First-principles data

| compound | space group | case | theory | remark | volume [Å³ per atom] | experiment |
|---|---|---|---|---|---|---|
| NiWO4 | P2/c | +3% biaxial strain in the (100) plane | HISS | not the ground state | 11 | unstrained NiWO4 (P2/c): volume = 10.65 Å³/atom (diffraction) |
| alpha-Bi | - | (11-20) plane strained biaxially by -1.6% | mBEEF | - | 34 | unstrained Bi (R-3m): volume = 35.38 Å³/atom (diffraction) |
| Cu2LaMg | P6_3/mmc | - | PET-OMat-S (machine-learned potential) | - | 21 | - |
| F5PdRb2 | P4/mmm | (100) plane strained biaxially by +1.2% | PBEsol | - | 20 | - |
| PtSrTe | I4_1md | - | WC | - | 26 | - |
| ordered CsSnCl2.5I0.5 | Amm2 | (001) plane strained biaxially by -1% | mBEEF | - | 38 | - |
| BiS2Tl | R3m | - | PET-OMat-S (machine-learned potential) | - | 28 | BiS2Tl (R-3m): volume = 26.59 Å³/atom (295 K, diffraction) |
| AgCu8 | I4/mmm | +1.6% biaxial strain in the (001) plane | HSE06 | - | 13 | - |
| ordered CaIn0.5Ga0.5N | P4mm | under 9 GPa pressure | AM05 | - | 15 | - |
| ordered Mg0.5Zn0.5Se | Pmn2_1 | - | HSE06 | - | 23 | - |
| Zn2LaPtGa | I4mm | - | PBEsol | - | 19 | - |
| O8Sn3Zr | Immm | - | r2SCAN | - | 12 | - |
| V4NiZn | P4/mmm | - | r2SCAN | - | 13 | - |
| Hf2Ti2CN3 | P3m1 | - | HISS | - | 11 | - |
| GeO7SiSnZr | P1 | - | MACE-MPA-0 (machine-learned potential) | - | 14 | - |
| InAlGe2 | P4/mmm | - | r2SCAN-L | - | 21 | - |
| Mg2OS3 | P2_1 | - | LDA | - | 16 | - |
| InGaAl2N4 | P-42m | +1% biaxial strain in the (001) plane | vdW-DF | - | 13 | - |
| BaS3Ti | C2/m | - | HSE06 | - | 23 | BaS3Ti (P63/mmc): volume = 22.92 Å³/atom (diffraction) |
| Zn2Cd3SSe4 | Imm2 | +0.75% biaxial strain in the (001) plane | HSE06 | - | 26 | - |
| HfTiRh6 | P4/mmm | - | PET-OMat-S (machine-learned potential) | - | 15 | - |
| ordered Sn0.125Si0.875 | Cm | - | r2SCAN | - | 22 | - |
| Cu2ZnSiSe4 | I-42m | - | PBEsol | - | 21 | - |
| Al2ScSi | I-4m2 | - | MACE-MPA-0 (machine-learned potential) | - | 16 | - |
| 4H-Ag | P63/mmc | +2.4% uniaxial strain along [11-20] | MACE-MPA-0 (machine-learned potential) | - | 18 | unstrained Ag (P63/mmc): volume = 18.04 Å³/atom (diffraction) |
| BiTeH | P-1 | - | rVV10 | - | 30 | - |
| LaPt2Y | Amm2 | - | optB88-vdW | - | 24 | - |
| ordered Si0.25Ge0.75 | R3m | (0001) plane strained biaxially by -1.5% | PBEsol | - | 21 | - |
| TiNbNi2Zn2 | P-3m1 | +1% uniaxial strain along [1-100] | r2SCAN | - | 13 | - |
| NbNi3 | Pmmn | -2% uniaxial strain along [010] | r2SCAN | - | 12 | unstrained NbNi3 (Pmmn): volume = 12.32 Å³/atom (diffraction) |
| CdN2Sn | I-42d | - | HSE06 | - | 15 | - |
| C-type Lu2O7Si2 | - | - | PBEsol | - | 13 | volume = 12.51 Å³/atom (293 K, diffraction) |